When Ga2Zr4S (C2/m, No. 12) is calculated with DFT-r2SCAN, the atomic volume is 19.5 Å³/atom.
We ran DFT-r2SCAN on Zr7O11N2 (P1, No. 1) and found that its atomic volume is 11.8 Å³/atom.
We ran DFT-r2SCAN on Al3Cu2Th (P6/mmm, No. 191) and found that its atomic volume is 17.1 Å³/atom.
We ran DFT-r2SCAN on ZrVSi (P4/nmm) and found that its atomic volume is 16.3 Å³/atom. Measurements on it find a volume of 16.41 Å³/atom (diffraction).
When Zn7Cu16GeSi8S32 (Cm, No. 8) is calculated with r2SCANh, the atomic volume is 18.1 Å³/atom.
We ran DFT-r2SCAN on rhombohedral lithium niobate (R3c, No. 161) and found that its atomic volume is 10.6 Å³/atom. When it is measured, the volume is 10.55 Å³/atom (diffraction).
We ran HSEsol on SnPb3Te4 (R3m, No. 160) (no spin) and found that its atomic volume is 33.1 Å³/atom.
We ran DFT-r2SCAN on orthorhombic calcium hafnate and found that its atomic volume is 12.7 Å³/atom.
When HgCs2F (C2/m, No. 12) is calculated with r2SCAN+rVV10, the atomic volume is 38.5 Å³/atom.
When YInO3 (P63cm) is calculated with DFT-r2SCAN, the atomic volume is 14.0 Å³/atom. In the lab, YInO3 (P63cm) shows a volume of 13.86 Å³/atom (diffraction).
We ran DFT-r2SCAN on Nb2TiC3 (P-3m1, No. 164) and found that its atomic volume is 10.9 Å³/atom.
When In2ZnSiAs4 (I-42m, No. 121) is calculated with r2SCAN+rVV10, the atomic volume is 24.5 Å³/atom.
We ran r2SCAN+rVV10 on AuNdSb2 (P4/nmm, No. 129) and found that its atomic volume is 25.1 Å³/atom.
We ran r2SCAN+rVV10 on Tl3NbSe4 (I-43m) and found that its atomic volume is 30.4 Å³/atom.
When Sb2O2S (Pnnm, No. 58) is calculated with DFT-HSE06, the atomic volume is 17.3 Å³/atom.
When Co13Mn4Pr2 (R3m, No. 160) (no spin) is calculated with DFT-r2SCAN, the atomic volume is 12.3 Å³/atom.
We ran DFT-r2SCAN on Cs2HgBr4 (cesium tetrabromomercurate) (Pnma, No. 62) and found that its atomic volume is 41.8 Å³/atom. Experimentally, it has a volume of 40.61 Å³/atom (295 K, diffraction).
When SnP2S6 (R3, No. 146) is calculated with HSE06+D3, the atomic volume is 21.5 Å³/atom.
We ran DFT-r2SCAN on NiLaAs (P6_3/mmc, No. 194) and found that its atomic volume is 20.5 Å³/atom.
When BaZr63 (Im-3m) (no spin) is calculated with DFT-r2SCAN, the atomic volume is 23.4 Å³/atom.
We ran DFT-r2SCAN on Y3Ca (P-6m2, No. 187) and found that its atomic volume is 35.3 Å³/atom.
We ran DFT-r2SCAN on elpasolite (dipotassium sodium hexafluoroaluminate) and found that its atomic volume is 13.2 Å³/atom. When it is measured, the volume is 13.36 Å³/atom (diffraction).
We ran r2SCAN+rVV10 on AlZn2AgSe4 (I-42m, No. 121) and found that its atomic volume is 23.3 Å³/atom.
We ran DFT-r2SCAN on Mo17MnN36 (Cm, No. 8) and found that its atomic volume is 9.4 Å³/atom.
We ran DFT-r2SCAN on ZnAu2Pd (I4/mmm, No. 139) and found that its atomic volume is 16.0 Å³/atom.
We ran r2SCAN+rVV10 on Sn2AgAs3 (Cc, No. 9) and found that its atomic volume is 27.4 Å³/atom.
We ran DFT-r2SCAN on Sn7Ge16WO48 (C2, No. 5) and found that its atomic volume is 13.3 Å³/atom.
We ran DFT-r2SCAN on B3 aluminum phosphide and found that its atomic volume is 20.5 Å³/atom.
When AlHg8Mg7O16 (C2/m, No. 12) is calculated with r2SCANh, the atomic volume is 12.9 Å³/atom.
We ran DFT-r2SCAN on Al3Mn4Ti2 (I4/mmm, No. 139) and found that its atomic volume is 14.7 Å³/atom.
We ran DFT-r2SCAN on Rh4Hf3 (R-3, No. 148) and found that its atomic volume is 16.6 Å³/atom.
When Cu2LuO4 (I4_1/a, No. 88) is calculated with DFT-r2SCAN, the atomic volume is 10.5 Å³/atom.